Calculated properties

| Formula | Space group | Case | experiment | Theory | Remark | Calculated band gap E_g [eV] |
|---|---|---|---|---|---|---|
| PbSiGe2 | F-43m | - | - | DFT-PBE | - | 0.00 |
| WMoO6 | Amm2 | shear strain of +1.12% between the [010] and [001] directions | - | AM05 | - | 1.50 |
| TaCrP8 | C2 | +2% (001) biaxial strain | - | RPBE | - | 0.00 |
| Hf2Ti2VN5 | I4/mmm | under 16 GPa | - | PW91 | - | 0.00 |
| TaWMoS6 | P3m1 | +1.5% biaxial strain in the (0001) plane | - | vdW-DF-cx | - | 0.00 |
| CdSnSSe | P4/mmm | on the lattice of PbSnSSe | - | DFT-PBE | - | 0.00 |
| Na6PBi | P-6m2 | +1.5% biaxial strain in the (0001) plane | - | RPBE | - | 0.00 |
| Ag2TaNbO6 | C2 | - | - | DFT (LDA) | doubtful: the cells may differ in a second way, such as a distortion that only some of them made, so their differences needn't come from the stated change | 1.49 |
| RuCuAl4 | Cmmm | +2% biaxial strain in the (100) plane | - | r2SCAN+rVV10 | - | 0.00 |
| kappa-aluminum oxide | - | +2% biaxial strain in (001), no Poisson relaxation | unstrained Al2O3 (α, R-3c): band gap = 8.8 eV (direct) | r2SCAN+D3(BJ)-ATM | - | 5.61 |
| La3ScO6 | Pm | in the La3YO6 lattice | - | hybrid DFT (HSE06) | - | 5.06 |
| In3PAsSb | Imm2 | - | - | DFT-PBEsol | - | 0.00 |
| Sc2AlGaP4 | P3m1 | - | - | DFT-PBE | - | 1.36 |
| SnGeSi6 | R3m | +3.6% (0001) biaxial strain | - | DFT-PBE | - | 0.00 |
| MnFeP2Se6 | - | atomically thin sheet, in the MnFeP2S6 lattice | - | optB86b-vdW | - | 0.50 |
| Cd2ZnSe3 | P3m1 | - | Cd2ZnSe3 (alloy, P63mc): band gap = 1.99 eV (295 K, photoluminescence) | DFT-PBEsol | - | 0.43 |
| Mg2YPO6 | Cc | - | - | r2SCAN+rVV10 | - | 4.23 |
| Sc2InAlN4 | Cmmm | - | - | r2SCAN+rVV10 | - | 1.31 |
| NiO (nickel(II) oxide) | F-43m | - | NiO (rocksalt (cubic), Fm-3m): band gap = 4.3 eV | hybrid DFT (HSE06) | - | 0.00 |
| SiC4 | R3m | -2% (0001) biaxial strain | - | DFT (LDA) | - | 0.30 |
| ZnSnSSe | P3m1 | - | - | DFT-PBEsol | - | 0.62 |
| Sc2CO | R-3m | +0.8% biaxial strain in the (0001) plane | - | LDA (VWN) | - | 0.00 |
| LaBiTi2O6 | R32 | under 7.5 GPa | - | SCAN | - | 0.00 |
| Al4N3P | P-6m2 | - | - | PBE+D3(BJ) | - | 0.96 |